When BaMnSi2O6 (P21) is calculated with r²SCAN+U, the maximum on-site magnetic moment is 4.02 Bohr magnetons, the saturation magnetization is 0.00 T and the energy advantage of parallel spin alignment over the best alternative arrangement is -20 meV per magnetic atom.

When CaCu5-type EuCu5 is calculated with r²SCAN, the maximum on-site magnetic moment is 6.73 Bohr magnetons, the saturation magnetization is 0.93 T, the modulus of the electron spin polarization P(EF) is 22 % and the energy advantage of parallel spin alignment over the best alternative arrangement is 15 meV per magnetic atom. As measured, it has an ordered moment of 7 μB (single crystal, for Eu, 2 K, saturation magnetisation) and a saturation moment per atom of 1.167 μB (single crystal, 2 K, saturation magnetisation).